MgPb3Se2Te2 (space group Cmm2) / DFT (PBEsol) / modulus of rigidity (Hill average) 20.79 GPa / Hill-averaged Young's modulus 53.37 GPa / ν (Hill average) 0.283 / polycrystalline longitudinal sound velocity 3.079 km s⁻¹ / polycrystalline transverse sound velocity 1.693 km s⁻¹
BaCdH4F8 (space group F222, #22) / HSE06 hybrid DFT / CBM effective mass 0.63 m_e
body-centered cubic phosphorus / vdW-DF3-opt2 / calculated bandgap energy 0.00 eV [observed: P (black phosphorus (orthorhombic), Cmce): band gap 0.33 eV (4.4 K, scanning tunneling spectroscopy)]
Ti4FeNi3 (space group P4/mmm, #123) / r2SCAN meta-GGA / density of states N(E) averaged over approximately EF ± 0.2 eV 1.088 states/eV per atom
bismuth trifluoride (space group P63/mmc, #194) / TASK / CBM effective mass 2.01 m_e
Co3Ni8 (space group C2/m, #12) / PBEsol+DMFT / largest long-lived d-shell local moment in the paramagnetic state 1.165 μ_B / maximum short-time (τ = 0) d-shell moment 1.716 μ_B / ratio of the quasiparticle effective mass to the band mass 2.418
MAX-phase Ti2GaN, under uniaxial strain of +1.5% in the [0001] direction / PET-OMat-S (machine-learned potential) / volume per atom 13.3 Å3/atom
Au2Co2TeO6 (space group C2/m, #12), biaxial ε∥ = +3%, (010) plane / DFT (PBEsol) / net magnetic moment μ 0.54 Bohr magnetons per atom
Ba2ZrPdO6 (space group Fm-3m, #225) / HSE06 hybrid DFT / lattice constant a 8.155 Å / mass density 6.961 g cm⁻³ / mean nearest-neighbour distance 2.185 Å
Ba3BiAs4 (space group Immm), +2.25% uniaxial strain along [001], other dimensions held / optB88-vdW (remark: doubtful) / density of states N(E) averaged over approximately EF ± 0.2 eV 0.385 states/eV per atom
NbCo6Ti5 (space group Cmmm, #65) / DFT (PBEsol) / net magnetic moment μ 0.42 Bohr magnetons per atom
Sn3CuPd2 (space group R-3c, #167) / DFT (PBEsol) / calculated bandgap energy 0.00 eV
Ca6SO2I6 (space group P-31m) / vdW-DF-cx / hole conductivity effective mass (directional harmonic mean) 0.549 m_e / modulus of rigidity (Hill average) 15.82 GPa / Hill-averaged Young's modulus 40.26 GPa / single-crystal elastic constant C11 66.42 GPa / single-crystal elastic constant C12 27.56 GPa
Pb6S2SeTe3 (space group C2/m) / PET-OMat-S (machine-learned potential) / volume per atom 31.6 Å3/atom
NaCaLuH6 (space group P-6), +1.6% biaxial strain in the (11-20) plane / r2SCAN+rVV10 / CBM effective mass 1.05 m_e
SrSn2NiF8 (space group P2/m), on the lattice of SrCo2NiF8 / DFT (PBEsol) / net magnetic moment μ 0.17 Bohr magnetons per atom